monoclinic HgSO₄ (mercuric sulfate) (C2) | r2SCANh | cell volume per atom: 15.1 A^3/atom [experiment: HgSO4 (Pmn21): volume = 12.65 Å³/atom (diffraction)]
trigonal TaNS (P3m1) | r2SCAN+rVV10 | cell volume per atom: 16.5 A^3/atom
orthorhombic IrSiSb (Pmn2₁) | DFT (r2SCAN) | cell volume per atom: 18.5 A^3/atom
tetragonal sodium vanadium nitride (NaVN₂) (I4̄2d) | DFT (r2SCAN) | cell volume per atom: 13.4 A^3/atom
Co3Sb4O6F6 (I-43m) | DFT (PBE) | cell volume per atom: 14.9 A^3/atom [experiment: volume = 14.38 Å³/atom (293 K, diffraction)]
rhombohedral cesium lithium antimonide (Cs₅LiSb₂) (R3̄m), NM calculation | DFT (PBE) | cell volume per atom: 48.4 A^3/atom
hexagonal K₃P (potassium phosphide) (P6₃cm) | LAK | cell volume per atom: 34.1 A^3/atom
Sc2GaN3 (Cmc21) | DFT (r2SCAN) | cell volume per atom: 12.7 A^3/atom
Li4FeSb2 (P-4m2) | DFT (r2SCAN) | cell volume per atom: 18.3 A^3/atom
orthorhombic Th-Co-Cu compound ThCoCu₄ (Cmmm) | DFT (r2SCAN) | cell volume per atom: 14.9 A^3/atom
Fe(OH)2 (P-3m1) | DFT (PBE) | cell volume per atom: 8.6 A^3/atom [experiment: Fe(OH)2 (Cmcm): volume = 7.45 Å³/atom (diffraction)]
tetragonal silver copper tantalum selenide (AgCu₂TaSe₄) (P4̄2m) | r2SCAN+rVV10 | cell volume per atom: 24.2 A^3/atom
Na3AlP2 (Ibam) | hybrid DFT (HSE06) | cell volume per atom: 22.4 A^3/atom [experiment: volume = 22.63 Å³/atom (diffraction)]
rhombohedral lanthanum iron oxide (LaFeO₂) (R3̄m) | r2SCAN+U | cell volume per atom: 18.5 A^3/atom
CoS2 (Pnnm) | DFT (r2SCAN) | cell volume per atom: 14.4 A^3/atom [experiment: CoS2 (Pa-3): volume = 14.16 Å³/atom (295 K, diffraction)]
tetragonal Zr-Ru-Rh-Cu compound Zr₆RuRhCu (I4cm) | DFT (r2SCAN) | cell volume per atom: 19.5 A^3/atom